Compound; Symmetry; Method; Remark; Result; observed
O6Si2V; C2/c, #15; r2SCAN+U and HSE06; has imaginary modes; "ε∞ 3.53; refractive index 1.88; birefringence 0.110; sub-gap reflectivity R 0.093; electronic polarizability αe 11.2 Å³ per formula unit; max. polar LO freq. 1218 cm⁻¹"; -
Cl4Zr; P2/c, #13; HSE06 hybrid DFT; -; "ε∞ 3.16; refractive index 1.78; birefringence 0.107; sub-gap reflectivity R 0.079; electronic polarizability αe 13.6 Å³ per formula unit"; -
Na4Se4Sn; P-421c, #114; r2SCAN and r2SCAN+rVV10; -; "ε∞ 4.45; ε_ionic 3.80; refractive index 2.11; birefringence 0.019; sub-gap reflectivity R 0.127; electronic polarizability αe 30.3 Å³ per formula unit"; -
LaMnOSb; P4/nmm, #129; HSE06 hybrid DFT; -; "ε∞ 8.58; refractive index 2.93; birefringence 0.347; sub-gap reflectivity R 0.241; electronic polarizability αe 14.8 Å³ per formula unit"; -
bridgmanite (MgSiO3); Pnma; r2SCAN meta-GGA; -; "ε∞ 3.18; ε_ionic 13.2; refractive index 1.78; birefringence 0.005; sub-gap reflectivity R 0.079; electronic polarizability αe 4.09 Å³ per formula unit"; "refractive index 1.738 (orthorhombic perovskite, single crystal, at 589 nm, greatest principal value); MgSiO3 (enstatite (orthorhombic), Pbca): size of the birefringence 0.009; MgSiO3 (Pbca): electronic permittivity 2.76 (along a, 60 K, polarised infrared reflectance)"
Zn5SeS4; I-4m2; HSE06 hybrid DFT; -; "ε∞ 5.31; refractive index 2.30; birefringence 0.001; sub-gap reflectivity R 0.156; electronic polarizability αe 28.4 Å³ per formula unit"; -
β-RbMnCl3·2H2O; -; HSE06 hybrid DFT; -; "ε∞ 2.59; refractive index 1.61; birefringence 0.078; sub-gap reflectivity R 0.054; electronic polarizability αe 14.8 Å³ per formula unit"; -
Ga7Te10; R32, #155; HSE06 hybrid DFT; -; "ε∞ 8.53; refractive index 2.92; birefringence 0.110; sub-gap reflectivity R 0.240; electronic polarizability αe 91.3 Å³ per formula unit"; -
Lu2O4Sr; Pnma, #62; HSE06 hybrid DFT; -; "ε∞ 3.72; refractive index 1.93; birefringence 0.046; sub-gap reflectivity R 0.101; electronic polarizability αe 11.1 Å³ per formula unit"; -
Ag2HgI2S; Cmc21, #36; HSE06 hybrid DFT; -; "ε∞ 5.12; refractive index 2.26; birefringence 0.146; sub-gap reflectivity R 0.150; electronic polarizability αe 25.4 Å³ per formula unit"; -
BaO5Ti2; C2, #5; r2SCAN meta-GGA; -; "ε∞ 4.89; ε_ionic 29.1; refractive index 2.21; birefringence 0.064; sub-gap reflectivity R 0.142; electronic polarizability αe 13.8 Å³ per formula unit"; -
CrSbSe3; P21/m; HSE06 hybrid DFT; -; "ε∞ 12.7; refractive index 3.56; birefringence 1.180; sub-gap reflectivity R 0.316; electronic polarizability αe 23.0 Å³ per formula unit"; -